GW (G₀W₀@LDA) predicts that ordered W0.5Mo0.5S1.5Se0.5 [P3m1, trigonal] (biaxial ε_∥ = +1%, (0001) plane) (remark: doubtful) has a calculated band-gap energy of 1.29 eV. DFT (PBE) gives GeZn2O4 [I-42m, tetragonal] a V/N of 13.7 Å3/atom. In experiments on GeZn2O4 (R-3), the volume is 13.41 Å³/atom (diffraction). PET-OMat-S (machine-learned potential) predicts that ordered Ta0.6Nb0.4C [C2/m, monoclinic] has a formation enthalpy of -0.60 eV per atom. DFT (PBE) gives TaMoTe4 [P-6m2, hexagonal] an electronic DOS in a window of about ±0.2 eV centered on the Fermi energy of 0.525 states/eV per atom. DFT (PBEsol) gives Pb5SnS3Se3 [Cm] a shortest center-to-vertex distance in the Pb coordination polyhedron of 2.927 angstrom and a maximum first-shell bond length around lead of 3.048 angstrom. MACE-MPA-0 (machine-learned potential) predicts that ordered AlP0.875Sb0.125 [R3m, rhombohedral] has a C44 of 35.67 GPa, a Poisson's ratio (Hill) of 0.306, a Vickers hardness H_V from an empirical formula of 6.005 GPa, a longitudinal wave velocity of the polycrystalline aggregate of 7.302 km s⁻¹, a transverse elastic wave velocity in the polycrystal of 3.863 km s⁻¹ and a θ_D from the mean sound velocity of 461.7 K. PBE+D3(BJ) gives TaZrSe4 [P2/m, monoclinic] (constrained to the TaPtSe4 lattice) a mean nearest-neighbour (NN) spacing of 2.611 angstrom and an average Zr-site bond length (6 nearest neighbors) of 2.666 angstrom. PET-OMAD-S (machine-learned potential) predicts that TeSe3 [P4/mmm, tetragonal] (remark: without LO-TO splitting) has a highest optical phonon frequency at Γ of 146 cm^-1.